Calculated properties

formula  symmetry  case  theory  remark  result  experiment
AlSc2N3  #71  -0.5% uniaxial strain along [001]  PET-MAD-S 1.6 (machine-learned potential)  -  V/N 10.3 Å³ per atom  -
magnesium indium selenide  #166  -  PBE+D2  doubtful: it includes the strain energy of another functional's geometry  structural energy difference relative to the I-42d form -23.67 meV atom⁻¹  -
MnFePd6  #123  on the lattice of MnFeNi6  PW91  -  density of states within about 0.2 eV of the Fermi energy 0.670 states/eV per atom; spin polarization near EF -7.33 %; largest atomic spin magnetic moment 3.377 μ_B  -
W2O3S3  Cmmm  -  DFT-PBE  doubtful: the average over energy may be far from the value at the Fermi level itself, and can even change the other way  density of states within about 0.2 eV of the Fermi energy 0.288 states/eV per atom  -
D03 Cr3Al  #225  -  SevenNet-0 (machine-learned potential)  -  V/N 12.2 Å³ per atom  -
Al3As2Sb  #156  -  SevenNet-0+D3(BJ) (machine-learned potential)  -  G_VRH 22.34 GPa; VRH-averaged elastic modulus E 59.90 GPa; elastic stiffness coefficient c11 96.45 GPa; elastic stiffness coefficient c12 47.74 GPa; elastic stiffness coefficient c13 40.83 GPa; elastic stiffness coefficient c33 111.6 GPa  -
Ni3Sn4  #12  +1.5% biaxial strain in the (001) plane, other dimensions held  DFT-PBE  -  mean nearest-neighbor separation 2.634 angstrom; shortest center-to-vertex distance in the Sn coordination polyhedron 2.587 angstrom; longest Sn bond length in the first coordination shell 3.034 angstrom  -
Li4EuPt  #51  -  PBE+U  -  V/N 20.7 Å³ per atom  -
SnSSe  -  two-dimensional crystal, on the lattice of WSSe  DFT (r2SCAN)  doubtful  electron work function 5.53 eV  -
W2Si3Ge  Amm2  -  DFT (r2SCAN)  -  density of states within about 0.2 eV of the Fermi energy 0.083 states/eV per atom  -
PdCoGaAl  #99  -  SevenNet-l3i5 (machine-learned potential)  -  G_VRH 36.49 GPa; VRH-averaged elastic modulus E 102.6 GPa; elastic stiffness coefficient c11 223.4 GPa; elastic stiffness coefficient c12 151.2 GPa; elastic stiffness coefficient c13 166.8 GPa; elastic stiffness coefficient c33 212.8 GPa  -
W3Mo2  #69  -3% biaxial strain in the (001) plane  DFT-PBE  -  density of states within about 0.2 eV of the Fermi energy 0.532 states/eV per atom; mean in-plane stress σ∥ (positive = tensile) -17.71 GPa  -
Sc4InN5  #71  +1.5% biaxial strain in the (001) plane  DFT-PBEsol  -  computed band gap 0.51 eV  -
BaCr3O6  C2/m  -  PBE+U  -  largest atomic spin magnetic moment 2.910 μ_B  -
RbAu  Pm-3m  -3% biaxial strain in the (001) plane  revPBE  -  V/N 35.2 Å³ per atom  unstrained RbAu (Pm-3m): volume = 34.64 Å³/atom (diffraction)
hexagonal zinc sulfide  -  +1.2% shear strain between [11-20] and [1-100]  PBE0@PBE  -  computed minimum direct energy gap 3.931 eV  unstrained ZnS (2H, P63mc): band gap = 3.91 eV (2 K, gap at Gamma)
Hf4AlN3  #194  +1% biaxial strain in the (0001) plane  DFT-PBEsol  -  lattice strain Δd/d0 of the (0001) planes -0.768 %  -
Al2SeS  #187  +1.5% biaxial strain in the (0001) plane  revPBE+D3(BJ)  -  strain energy Es 3.996 meV atom⁻¹; mean in-plane stress σ∥ (positive = tensile) 1.906 GPa  -
NiAs-type vanadium phosphide  -  -  DFT (r2SCAN)  doubtful  mean carrier speed at the Fermi energy 2.364 10⁵ m/s  -
CuPt-ordered InGaAs2  R3m  +2% biaxial strain in the (0001) plane, other dimensions held  MACE-MPA-0 (machine-learned potential)  -  strain energy Es 8.007 meV atom⁻¹; mean in-plane stress σ∥ (positive = tensile) 2.289 GPa  -
NbTaN2  P-6m2  -  MACE-MPA-0 (machine-learned potential)  -  V/N 10.8 Å³ per atom  -
MoReSe3Te  #156  at 6 GPa  r2SCAN+D3(BJ)  -  magnetization M 0.15 μ_B/atom  -
Li3Ag  #225  +2.4% biaxial strain in the (001) plane  DFT-PBEsol  -  V/N 16.2 Å³ per atom  -
GeBiSbTe4  -  two-dimensional crystal, +1.2% biaxial strain in its plane  DFT-PBE  -  computed band gap 0.19 eV  -
Ga3AlN4  #156  +2% uniaxial strain along [0001]  GFN1-xTB (tight binding)  -  strain energy Es 2.745 meV atom⁻¹; axial stress under uniaxial loading (tensile positive) 3.407 GPa  -
LaScB6C6  #160  -  rev-vdW-DF2  -  density of states within about 0.4 eV of the Fermi energy 0.231 states/eV per atom  -
cadmium gallate  #160  +1.5% shear strain between [1-100] and [0001]  DFT-PBE  -  effective mass of electrons 0.21 m₀  -
copper indium oxide  #99  at 9 GPa  DFT-PBEsol  -  density of states within about 0.2 eV of the Fermi energy 0.242 states/eV per atom; mean carrier speed at the Fermi energy 6.535 10⁵ m/s  -
6H-silicon carbide  #186  started as P63mc (form 2)  Vashishta (force field)  -  V/N 10.3 Å³ per atom  volume = 10.36 Å³/atom (6-layer polytype, diffraction)
SnSi5  #156  -  GW (G₀W₀@PBE)  doubtful: the step to a band edge, which was taken from another method's bands, may not hold here  computed band gap 0.54 eV  -
BeVMn  Ama2  +1.5% biaxial strain in the (001) plane  DFT-PBEsol  doubtful  strain energy Es 5.795 meV atom⁻¹  -
barium triselenide  #113  +0.75% biaxial strain in the (001) plane  PET-OMAD-S (machine-learned potential)  -  strain energy Es 0.701 meV atom⁻¹; mean in-plane stress σ∥ (positive = tensile) 0.546 GPa  -